Calculated properties

Q: What does r2SCAN+U give for Ba3NiO5 in I4/mcm?
A: The volume per atom is 17 Å³ per atom.

Task: estimate the r2SCAN+rVV10 result for Ag2PdF6 in P-3m1.
Answer: volume per atom 12 Å³ per atom

Task: estimate the r2SCAN+rVV10 result for ThI3F in C2/m.
Answer: volume per atom 36 Å³ per atom

Q: What does PBE+U give for delafossite CuFeO2 in R-3m?
A: The volume per atom is 12 Å³ per atom.
In experiments on it, the volume is 11.41 Å³/atom (diffraction).

Task: estimate the HSE06 result for Mn2Ge3O8 in R-3m.
Answer: volume per atom 11 Å³ per atom

Task: estimate the PBE result for CsAuSe in Cmcm.
Answer: volume per atom 39 Å³ per atom
When CsAuSe (Cmcm) is measured, the volume is 35.34 Å³/atom (diffraction).

Task: estimate the r2SCAN result for Ba2NiTcO6 in Fm-3m.
Answer: volume per atom 13 Å³ per atom

Q: What does r2SCAN give for NbFe3Al6 in P4mm?
A: The volume per atom is 13 Å³ per atom.

Q: What does r2SCAN give for Cu9O8 in Pmmm?
A: The volume per atom is 11 Å³ per atom.

Task: estimate the PBE result for GdScRh2 in P4/mmm.
Answer: volume per atom 21 Å³ per atom

Task: estimate the r2SCAN+rVV10 result for CsCuWSe4 in Pma2.
Answer: volume per atom 34 Å³ per atom

Q: What does PBE give for TlHgF3 in Pm-3m?
A: The volume per atom is 20 Å³ per atom.

Task: estimate the r2SCAN result for MgNiO2 in P4/mmm.
Answer: volume per atom 9 Å³ per atom

Task: estimate the r2SCAN+rVV10 result for MnCN2 in Pnma.
Answer: volume per atom 11 Å³ per atom

Task: estimate the r2SCAN+U result for KMnF4 in R-3.
Answer: volume per atom 15 Å³ per atom
As measured, KMnF4 (P21/c) has a volume of 14.23 Å³/atom (diffraction).

Task: estimate the HSE06 result for Pb2ZnF6 in P-3m1.
Answer: volume per atom 14 Å³ per atom